DFT results

ordered Cd<sub>0.6</sub>Hg<sub>0.4</sub>Se in I-4m2, +2% [100] uniaxial strain by MACE-MPA-0+D3(BJ) (machine-learned potential) => softest optical mode frequency at q = 0 (negative if unstable) 14.14 cm^-1
MgPd2 in Fd-3m by MACE-MPA-0 (machine-learned potential) => ΔH<sub>f</sub> -0.40 eV atom⁻¹
GaInSSe in Cm by rVV10 => electron band mass 0.09 m_e
AuAg<sub>3</sub>La<sub>2</sub>Si<sub>4</sub> in C222, at 3 GPa by PBEsol => volume 18.6 Å³/atom
BiCd<sub>2</sub>MgClI<sub>2</sub> in Pm by HSE06 => ΔH<sub>f</sub> -0.73 eV atom⁻¹
ZnSb2S in R3m by HSE06+D3(BJ) => calculated energy band gap 0.78 eV
CoPdPt2N in P4/mmm by LDA => DOS within ~0.2 eV of E<sub>F</sub> 1.267 states/eV per atom, spin polarisation near the Fermi level -34.07 %, largest local spin magnetic moment μ<sub>spin</sub> 1.044 μ_B
BeCu2SnSe2S2 in C2 by SevenNet-0 (machine-learned potential) => ΔH<sub>f</sub> -0.47 eV atom⁻¹
SnAgLa in P6<sub>3</sub>mc by PET-MAD-S 1.6 (machine-learned potential) => volume 26.8 Å³/atom
CaTaN2 in R-3m by LDA => bulk resistivity × MFP, basal plane 9.394 10⁻¹⁶ Ω m², ρλ product along [001] 18.05 10⁻¹⁶ Ω m²
alpha-ZrNCl by rev-vdW-DF2 => calculated energy band gap 1.84 eV; vs experimental value: ZrNCl (R-3m): band gap = 3.0 eV
rock-salt InN in Fm-3m by PBEsol => volume 12.5 Å³/atom; vs experimental value: InN (P63mc): volume = 15.39 Å³/atom (diffraction)
ordered ScSe<sub>0.5</sub>S<sub>0.5</sub> in R-3m by SCAN => ΔH<sub>f</sub> -1.97 eV atom⁻¹
TaRhPtMn in I-4m2 by r2SCAN => calculated energy band gap 0.00 eV
SnRh<sub>2</sub>Cr in I4/mmm by revTPSS => DOS within ~0.4 eV of E<sub>F</sub> 0.533 states/eV per atom, largest local spin magnetic moment μ<sub>spin</sub> 2.873 μ_B
CdZnLa<sub>3</sub> in Cmcm by SOGGA => ΔH<sub>f</sub> -0.20 eV atom⁻¹